{"compound": "cadmium zinc sulfide (Cd₃Zn₅S₈)", "space_group": "Pm", "method": "Stillinger-Weber (force field)", "Debye temperature from elastic constants [K]": 340.3}
{"compound": "Ti₂Ni₂GePt", "space_group": "Pmn2₁", "method": "SevenNet-l3i5 (machine-learned potential)", "remark": "doubtful: it relaxed to a cell whose proportions differ from the given one's by over 8%", "Debye temperature from elastic constants [K]": 259.7}
{"compound": "Ag₂CuAl₂ intermetallic", "space_group": "Immm", "method": "DFT-PBE", "Debye temperature from elastic constants [K]": 312.4}
{"compound": "gamma′-Ni₃Al", "space_group": "Pm3̄m", "method": "EAM (force field)", "Debye temperature from elastic constants [K]": 457.4, "measured": "Debye temperature 462 K (from elastic constants, from measured elastic constants)"}
{"compound": "SnSi₄C₂Ge₃", "space_group": "Cm", "method": "PET-OMAD-S (machine-learned potential)", "Debye temperature from elastic constants [K]": 468.6}
{"compound": "Pd₄Te₃SeS₄", "space_group": "P1", "method": "PET-OMAD-S+D3(BJ) (machine-learned potential)", "remark": "doubtful: it relaxed to a cell whose proportions differ from the given one's by over 8%", "Debye temperature from elastic constants [K]": 225.1}
{"compound": "Nb₃Ta₃C₄N₂", "space_group": "Pm", "method": "MACE-MPA-0 (machine-learned potential)", "Debye temperature from elastic constants [K]": 399.7}
{"compound": "TiWAl3Sn", "space_group": "Fdd2", "method": "PET-OMAD-S (machine-learned potential)", "Debye temperature from elastic constants [K]": 341.4}
{"compound": "MoW₂TeO₁₂", "space_group": "P1", "method": "MACE-MPA-0 (machine-learned potential)", "Debye temperature from elastic constants [K]": 494.5}
{"compound": "magnesium cadmium oxide (MgCdO₂)", "space_group": "Pm", "method": "MACE-MPA-0 (machine-learned potential)", "Debye temperature from elastic constants [K]": 339.7}
{"compound": "TlCsI₂Br", "space_group": "P4/mmm", "method": "MACE-MPA-0 (machine-learned potential)", "Debye temperature from elastic constants [K]": 92.05}
{"compound": "tantalum niobium telluride (TaNbTe₈)", "space_group": "P422", "method": "DFT (LDA)", "Debye temperature from elastic constants [K]": 177.7}
{"compound": "Zn₃CdSe₂Te₂", "space_group": "Cmm2", "method": "DFT-PBE", "Debye temperature from elastic constants [K]": 217.6}
{"compound": "hafnium carbide (Hf₆C₅)", "space_group": "C2/m", "method": "DFT-PBE", "Debye temperature from elastic constants [K]": 489.3}
{"compound": "strontium calcium tin oxide (SrCaSn₂O₆)", "space_group": "Fm3̄m", "method": "revPBE", "Debye temperature from elastic constants [K]": 536.3}
{"compound": "Cd₂SeS", "space_group": "P4̄m2", "method": "MACE-MPA-0 (machine-learned potential)", "Debye temperature from elastic constants [K]": 182.2}